Computed values

| compound | symmetry | system | functional | remark | result | measured |
|---|---|---|---|---|---|---|
| BaCF | C2/m, monoclinic | shear strain of +4.5% between the [100] and [010] directions | N12 | - | theoretical minimum vertical band gap 3.594 eV | - |
| RbSrCl3 | R-3, rhombohedral | - | GW (G₀W₀@r2SCAN) | - | theoretical minimum vertical band gap 8.277 eV | - |
| Cd5Mg2Te7 | R3m, rhombohedral | - | M05-2X | - | theoretical minimum vertical band gap 4.120 eV | - |
| ordered Al0.2Ga0.8P0.2As0.8 | R3m, rhombohedral | - | PBE0 | - | theoretical minimum vertical band gap 2.365 eV | - |
| Ruddlesden-Popper Ba2SnO4 | - | shear strain of +4.5% between the [110] and [001] directions | HSE06 | - | theoretical minimum vertical band gap 4.769 eV; energy relative to the unstrained structure 4.813 meV per atom; stress in shear 2.102 GPa | - |
| LaHfSbO6 | P312, trigonal | ε_biax = -0.5% in the (11-20) plane | HSE06 | - | theoretical minimum vertical band gap 5.276 eV; 50th-percentile optical transition energy 11.01 eV; energy relative to the unstrained structure 0.568 meV per atom; average in-plane stress (σxx + σyy)/2 (tensile > 0) -1.049 GPa | - |
| Na3Mn2BiO6 | C2/m, monoclinic | P = 10 GPa | PBEsol+U | - | theoretical minimum vertical band gap 1.216 eV | - |
| CaPdO3 | P63/mmc, hexagonal | - | DD-r2SCANH | - | theoretical minimum vertical band gap 3.715 eV | - |
| C22H12S4 | P-1, triclinic | - | MS0 | - | theoretical minimum vertical band gap 2.041 eV | - |
| RbClF6 | R-3m, rhombohedral | - | PBEsol | - | theoretical minimum vertical band gap 3.280 eV | - |
| Mg2PN3 | Cmc21, orthorhombic | +2.4% axial strain in the [010] direction | HSE06 | - | theoretical minimum vertical band gap 5.712 eV; energy relative to the unstrained structure 4.180 meV per atom; uniaxial stress (tension positive) 5.340 GPa | - |
| Ag2BrI | - | sheet | HSEsol | - | theoretical minimum vertical band gap 2.772 eV | - |
| TiS2O6 | P-3m1, trigonal | fixed ZrS2O6 cell | DD-RSH-CAM | - | theoretical minimum vertical band gap 3.884 eV; 50th-percentile optical transition energy 6.851 eV | - |
| cubic perovskite KNbO3 | - | -1% axial strain in the [001] direction | r2SCAN | - | theoretical minimum vertical band gap 2.624 eV | - |
| Hf2TeOH2Br2 | Pm, monoclinic | - | DD-RSH-CAM | - | theoretical minimum vertical band gap 2.261 eV; 50th-percentile optical transition energy 6.510 eV | - |
| ordered MgS0.5Se0.25Te0.25 | P3m1, trigonal | ε_biax = -2% in the (0001) plane | GW (G₀W₀@PBE) | - | theoretical minimum vertical band gap 2.598 eV | - |
| MgSn4Se5 | I4/m | - | PBEsol | doubtful: the gap is so narrow that the bands may be crossed or inverted | theoretical minimum vertical band gap 0.211 eV | - |
| SiH2Br2 | C2/c, monoclinic | P = 4 GPa | HISS | - | theoretical minimum vertical band gap 6.484 eV | - |
| CuAgC4N6 | Amm2, orthorhombic | (001) in-plane biaxial strain of +2%, no out-of-plane cell relaxation | r2SCAN0 | - | theoretical minimum vertical band gap 4.755 eV | - |
| ordered Ag2Si0.5Ge0.5S3 | P1, triclinic | uniaxial ε_[100] = +2%, ε⊥ = 0 | HSE06 | - | theoretical minimum vertical band gap 1.899 eV | - |
| ordered LiSn0.5Ge0.5S2 | Cm, monoclinic | - | PBE0 | - | theoretical minimum vertical band gap 3.389 eV | - |
| InSeCl7 | P1, triclinic | - | r2SCAN+rVV10 | - | theoretical minimum vertical band gap 3.188 eV | - |
| CuAlS2 | P63/mmc, hexagonal | - | PBEsol | - | theoretical minimum vertical band gap 1.533 eV | CuAlS2 (I-42d): band gap 3.5 eV (optical absorption and thermoreflectance) |
| ordered Cd0.75Zn0.25S0.25Se0.75 | P3m1, trigonal | - | LDA | - | theoretical minimum vertical band gap 0.361 eV | - |